Simulation summary

Q: What does LDA give for Lu substituting for Y in YNi2Zn3 (space group P6/mmm) (1 in 6)?
A: The mean density of states in a window of roughly ±0.4 eV centred on E$_{F}$ is 0.595 states/eV per atom.

Task: estimate the HSE result for the (010) surface of Pb4SnSe4Te (space group Cm) (6.5 Å film).
Answer: calculated band gap E$_{g}$ 1.0 eV
Experimentally, bulk Pb4SnSe4Te (alloy, Fm-3m) has a band gap of 0.14 eV (300 K, handbook value).

Q: What does SOGGA give for Y$_{6}$C$_{2}$NTe$_{3}$ (space group C2/m)?
A: The mean density of states in a window of roughly ±0.4 eV centred on E$_{F}$ is 0.262 states/eV per atom.

Q: What does vdW-DF3-opt1 give for a two-dimensional (2D) nanosheet of Ti$_{2}$ZrSe$_{6}$ (space group C2/m) (1 monolayer)?
A: The mean density of states in a window of roughly ±0.2 eV centred on E$_{F}$ is 0.260 states/eV per atom.

Q: What does LDA give for CoV$_{11}$(001) (space group Immm) (18.4-Å-thick slab)?
A: The electron work function is 5.1 eV.

Q: What does vdW-DF2 give for copper-site palladium in CuRh$_{2}$Nb (space group P4/mmm) (1 in every 8 substituted)?
A: The mean density of states in a window of roughly ±0.4 eV centred on E$_{F}$ is 0.341 states/eV per atom.

Task: estimate the HSE result for NiCo$_{2}$Mo (space group I$\bar{4}$m2) (remark: doubtful: it includes the strain energy of another functional's geometry).
Answer: formation energy per atom 0.1 eV per atom

Q: What does optB88-vdW give for CaIrZn2 (space group Cmcm)?
A: The mean density of states in a window of roughly ±0.4 eV centred on E$_{F}$ is 0.436 states/eV per atom.

Q: What does r²SCAN give for a neutral vacancy on the radium sublattice in ZnRa$_{2}$TeO$_{6}$ (space group Fm$\bar{3}$m) (30-atom cell, chemical potentials of the pure elements)?
A: The ΔE$_{f}$ is 9.9 eV.

Q: What does MS-PBEl give for Na2ZrCl6 (space group R-3)?
A: The calculated E$_{g}$^dir is 4.050 eV.

Q: What does PET-OMat-S (machine-learned potential) give for SnPd$_{3}$Mg$_{2}$ (space group P$\bar{3}$m1)?
A: The bulk elastic modulus is 102 GPa.

Q: What does r²SCAN give for Al$_{4}$TeS$_{5}$ (space group Imm2)?
A: The V/N is 25 Å^3/atom.

Q: What does MS-B86bl give for V$_{3}$S$_{2}$ (space group I4/mmm)?
A: The mean density of states in a window of roughly ±0.2 eV centred on E$_{F}$ is 0.672 states/eV per atom.

Q: What does HSEsol give for the neutral bromine self-interstitial in NbCl$_{3}$Br (space group C2/m) (30 atoms/cell)?
A: The calculated largest energy gap near the Fermi level is 1.387 eV, the calculated gap between the highest occupied and lowest unoccupied levels is 1.387 eV, the net spin magnetization integrated over the cell is 1 μB and the largest on-site spin moment is 0.426 μB.

Task: estimate the r²SCAN result for Cd$_{4}$Te$_{2}$SSe (space group Cm).
Answer: formation energy per atom -0.6 eV per atom

Task: estimate the BEEF-vdW result for Ir$_{2}$SrBaO$_{6}$ (space group P3m1).
Answer: mean density of states in a window of roughly ±0.4 eV centred on E$_{F}$ 0.488 states/eV per atom

Q: What does r²SCAN give for GaFrSSe(100) (space group P$\bar{1}$) (11.1-Å-thick slab)?
A: The E$_{vac}$ − E$_{VBM}$ is 5.4 eV.

Task: estimate the BEEF-vdW result for GaZn$_{3}$Ca (space group Fmm2).
Answer: mean density of states in a window of roughly ±0.4 eV centred on E$_{F}$ 0.418 states/eV per atom

Task: estimate the GGA-PBEsol result for InAs(001) (space group P4$_{2}$/mnm) (4.3-Å-thick slab).
Answer: electron affinity χ 3.7 eV
Experimentally, InAs (phase not stated) has an electron affinity of 4.9 eV (vacuum-cleaved surface).

Q: What does vdW-DF-cx give for a (11-20) film of CaLaPd4Ga2 (about 9 Å thick, with Ba for the outermost Ca)?
A: The electron work function is 2.7 eV.

Task: estimate the mBEEF result for Ta$_{2}$TiHfGe$_{2}$(100) (space group I4mm) (3.8-Å-thick slab) (remark: doubtful: it includes the strain energy of another functional's geometry).
Answer: surface energy γ 2.3 J/m2

Task: estimate the HSE result for phosphorus-site arsenic in GaKPH (space group P3m1) (1 in every 9 substituted).
Answer: calculated largest energy gap near the Fermi level 2.592 eV and calculated gap between the highest occupied and lowest unoccupied levels 2.592 eV

Q: What does HSE give for Sn$_{4}$Pb$_{2}$S$_{3}$Se$_{3}$ (space group P$\bar{3}$m1)?
A: The calculated gap between the highest occupied and lowest unoccupied levels is 0.018 eV.

Q: What does r²SCAN give for FeMoBaP$_{2}$(100) (space group I$\bar{4}$m2) (7.7-Å-thick slab)?
A: The mean density of states in a window of roughly ±0.2 eV centred on E$_{F}$ is 0.535 states/eV per atom, the spin polarization near E$_{F}$ is -29.10 % and the largest on-site spin moment is 2.486 μB.